First-principles data

With r2SCAN meta-GGA, we obtain for trigonal TaNb₃Ni₈ in P3m1 (+1% biaxial strain in the (10-10) plane) an atomic volume of 12.8 Å³/atom. With r2SCAN-L, we obtain for Zr3Au2In in P4/mmm an atomic volume of 20.6 Å³/atom. Calculations on monoclinic Ga₄SeS₃ in C2/m (C2/m order with 44% unlike pairs) with r2SCAN+D3(BJ) yield an atomic volume of 22.3 Å³/atom. With DFT (PBEsol), we obtain for rhombohedral PbCdSTe in R3m (at 0.5 GPa) an atomic volume of 26.0 Å³/atom. With DFT (PBEsol), we obtain for D019 MoIr₃ an atomic volume of 14.2 Å³/atom. Experimentally, it has a volume of 14.29 Å³/atom (diffraction). With SevenNet-l3i5 (machine-learned potential), we obtain for monoclinic Ba₂SnSe₂S₂ in P2₁/m an atomic volume of 32.7 Å³/atom. Calculations on Nb5Al3C in P63/mcm with PET-OMAD-S (machine-learned potential) yield an atomic volume of 15.4 Å³/atom. With r2SCAN meta-GGA, we obtain for cubic Mo₃Rh in Pm-3n an atomic volume of 15.3 Å³/atom. With r2SCAN meta-GGA, we obtain for ε-NbN in P63/mmc (at 3 GPa) an atomic volume of 10.7 Å³/atom. Experiment gives NbN (Fm-3m) at ambient pressure a volume of 10.50 Å³/atom (diffraction). With r2SCAN meta-GGA, we obtain for monoclinic YNbS₄ in C2/c an atomic volume of 21.7 Å³/atom. Calculations on trigonal W₂SSe₃ in P3m1 with r2SCAN+D3(BJ) yield an atomic volume of 19.9 Å³/atom. Calculations on orthorhombic Ti₃Co₅ in Cmmm (+1% uniaxial strain along [001]) with MEAM (force field) yield an atomic volume of 12.2 Å³/atom. With DFT (PBEsol), we obtain for Hf3Zr2TaN6 in P3m1 an atomic volume of 11.3 Å³/atom. With DFT (PBEsol), we obtain for monoclinic ZnCdSn₄O₆ in Pm (at 5 GPa) an atomic volume of 14.6 Å³/atom. Calculations on tetragonal Ag₅Sn₂ in P4/mmm with MACE-MPA-0 (machine-learned potential) yield an atomic volume of 21.2 Å³/atom. Calculations on trigonal VMnGaC in P-3m1 with DFT-LDA yield an atomic volume of 10.9 Å³/atom. Calculations on cubic NaBaZnBi in F-43m with LAK yield an atomic volume of 34.9 Å³/atom. Calculations on orthorhombic WMoRu₅Ag in Amm2 (+0.8% biaxial strain in the (001) plane) with DFT (PBEsol) yield an atomic volume of 14.2 Å³/atom. With DFT (PBEsol), we obtain for orthorhombic GaInPAs in Pmm2 an atomic volume of 24.0 Å³/atom. Calculations on monoclinic AuCoS₂ in P2/c with r2SCAN50 yield an atomic volume of 16.6 Å³/atom. Calculations on triclinic ZnCuMo₂O₈ in P-1 (at 4 GPa) with r2SCAN meta-GGA yield an atomic volume of 10.9 Å³/atom. Calculations on orthorhombic Mg₂LaRh in Cmcm with PET-MAD-S 1.6 (machine-learned potential) yield an atomic volume of 22.7 Å³/atom. Calculations on tetragonal CaGeTe₂ in P4/mmm with PET-OMAD-S (machine-learned potential) yield an atomic volume of 28.6 Å³/atom. Calculations on C10H8Br2F2Sb2Pd in P-1 with rVV10 yield an atomic volume of 13.3 Å³/atom.